Simulation summary

GaAlSb2 (Cm), +3% uniaxial strain along [010], other dimensions held
functional: r2SCAN
computed minimum vertical band gap: 0.627 eV

Zn3HgS3Se (P3m1, no. 156)
functional: Stillinger-Weber (force field)
remark: without LO-TO splitting
maximum zone-center phonon frequency (no LO-TO splitting): 454 cm⁻¹

FeLiPO4 (R-3, no. 148), (0001) in-plane biaxial strain of +4.5%
functional: PBE
remark: not the ground state
atomic volume: 12.5 Å3/atom
measured: unstrained FeLiPO4 (Pnma): volume = 10.41 Å³/atom (293 K, diffraction)

CuAu-ordered GaInSb2
functional: r2SCAN
lowest zone-centre optic mode frequency (negative when imaginary): 36.31 cm⁻¹

AlScIn2N4 (R3m, no. 160), (0001) in-plane biaxial strain of -0.5%
functional: SevenNet-0 (machine-learned potential)
atomic volume: 11.5 Å3/atom

NiO (P4_2/mmc, no. 131)
functional: PBEsol
lowest zone-centre optic mode frequency (negative when imaginary): 216.1 cm⁻¹

LaInSeTe (R3m)
functional: PBEsol
hole conductivity effective mass (directional harmonic mean): 0.230 m_e

Ga2InPAs2 (P3m1, no. 156), uniaxially strained by +1% along [11-20]
functional: PET-OMat-S (machine-learned potential)
lowest zone-centre optic mode frequency (negative when imaginary): 44.33 cm⁻¹

Re2W2S7Se (P3m1, no. 156)
functional: PET-OMat-S (machine-learned potential)
remark: doubtful: it includes the strain energy of another functional's geometry
formation enthalpy: -0.51 eV atom⁻¹

HfN (P6_3/mmc, no. 194), pressure: 15 GPa
functional: PBE
remark: without LO-TO splitting
maximum zone-center phonon frequency (no LO-TO splitting): 697 cm⁻¹

InZr2Si (P6_3/mmc, no. 194)
functional: MACE-MPA-0 (machine-learned potential)
formation enthalpy: -0.46 eV atom⁻¹

trigonal Te (P3_121, no. 152)
functional: PBE
K_0: 21 GPa
measured: bulk modulus = 23.02 GPa (hexagonal)